CeIr2 (Fd-3m), (311) surface by GGA-PBEsol => specific surface energy 2.06 J/m2
Ag24InSn7 (Imm2, no. 44) by r²SCAN => net spin moment 0.00 μB/atom
Ho2CuS (Cmcm, no. 63) by r²SCAN => heat of formation -1.30 eV atom⁻¹
Fe31Ge (Fm-3m) by r²SCAN => volumetric mass density 7.96 g/cm3, energy above the lowest-energy combination of other phases 1 meV per atom, E_coh 4.66 eV atom⁻¹, DOS at EF 0.70 per eV per atom
Er6InGa2 (Immm, no. 71) by r²SCAN => average volume per atom 26.3 A^3/atom
MgCdZn2Te4(102) slab (I-42m, no. 121) by the study of adsorption in HSE06+D4 (starting from r2SCAN+rVV10's structures) => HSE06-D4 adsorption energy of CO -0.52 eV
ZnTiTa2O8 (P2, no. 3) by r²SCAN => heat of formation -2.92 eV atom⁻¹
Dy4Hg (R-3m) by r²SCAN => heat of formation -0.17 eV atom⁻¹
Ni6SnTe2 (I4mm, no. 107) by r²SCAN => average volume per atom 15.1 A^3/atom
Pd2Cu5 (C2/c, no. 15) by r2SCAN+rVV10 => specific surface energy of the easiest face in its most favourable termination 1.79 J/m2, electron work function for the energetically most favorable surface orientation and termination 4.93 eV
ScCu3 (Pm-3m) by r²SCAN => volumetric mass density 6.83 g/cm3, energy above the lowest-energy combination of other phases 207 meV per atom, DOS at EF 0.61 per eV per atom
2H-tungsten disulfide (P63/mmc, no. 194) by the single-layer tool (HSE06, on r2SCAN+D4's structure) => band gap Eg of an isolated single layer at the HSE06 level 2.31 eV
SmTiCo11 (Imm2), (100) surface by r²SCAN => specific surface energy 2.27 J/m2
wurtz-stannite AgCd2GaS4 by an optimally tuned hybrid with spin-orbit coupling => calculated VBM–CBM gap 2.66 eV [measured: band gap = 2.28 eV (single crystal, 297 K, optical absorption edge)]
ZrPdSn(100) slab (F-43m, no. 216) by r2SCAN+rVV10 => workfunction 3.81 eV
InPS4(112) slab (I-4, no. 82) by r2SCAN+rVV10 => specific surface energy 0.49 J/m2